Simulation summary

antimony arsenide (112̄0) surface in R3m, 18.3 Å thick film; PBEsol+D3(BJ); vacuum work function 4.6 eV
AgTi₃ (111) surface in Pm3̄m, 9.3 Å thick film; LDA; calculated energy band gap 0.0 eV
Mo₂WS₂Se₄, 2D form; revPBE; ionization potential 5.3 eV
SnHf₂Se₆ in P3̄m1, P-on-Se substitution (P_Se) (site 1 of 3), sublattice concentration 1/24; PBE+D3(BJ) (remark: doubtful); cell spin magnetic moment 0.315 μB; largest atomic spin magnetic moment 0.035 μB
Bi₂SnNa in P4/mmm; WC; volume per atom 29 Å³ per atom
AgNi (112̄0) surface in P6̄m2, 5.4 Å thick film; r2SCAN; γ_surf 1.2 J m⁻²
CrB-type ScSi in Cmcm, (001) surface, 7.3 Å film; PBE; calculated energy band gap 0.0 eV; vs experimental value: bulk ScSi (Cmcm): band gap 0 eV (metallic, no gap)
ZrHfCN (112̄0) surface in R3m, 9.7 Å thick film; r2SCAN (remark: doubtful: it includes the strain energy of another functional's geometry); γ_surf 3.3 J m⁻²
GeSi₂C₂Sn in I4̄m2, Bi-on-Sn substitution (Bi_Sn), sublattice concentration 1/5; AM05 (remark: doubtful: it includes the strain energy of another functional's geometry); ΔE_sub 2.2 eV
4H-strontium manganese trioxide; PBE (remark: not the ground state); volume per atom 12 Å³ per atom; vs experimental value: volume 11.64 Å³/atom (diffraction)
copper (111) surface, 4.2 Å thick film; r2SCAN; vacuum work function 4.8 eV; vs experimental value: work function 4.94 eV (fcc, (111) face, photoemission spectral width with He I)
Ba4Mg2In2Si3Ge in Fmm2; PET-MAD-S 1.6 (machine-learned potential); G_VRH 29.41 GPa; Hill Young's modulus EH 70.76 GPa; maximum phonon frequency at Γ (simulation cell) 353.7 cm⁻¹; energy relative to the composition-weighted average of Ba₂MgInGe₂ and Ba₂MgInSi₂ in their Pmm2 forms 1.054 meV atom⁻¹
Ge₂SiN₄ in Pm, neutral Si-on-Ge antisite defect (Si_Ge) (site 2 of 4), vs. pure elements, 28 atoms/cell; PBEsol; defect formation enthalpy ΔHf -2.6 eV
cesium hexachloropalladate in Fm3̄m; LDA+SOC (remark: doubtful); direction-averaged hole mass mh (harmonic mean) 1.877 m₀
Sb3GaSe2S2Te2 in Cm; rev-vdW-DF2; heat of formation -0.3 eV per atom
MoWO₄ in Cm; PBE (remark: doubtful); me* 0.63 m₀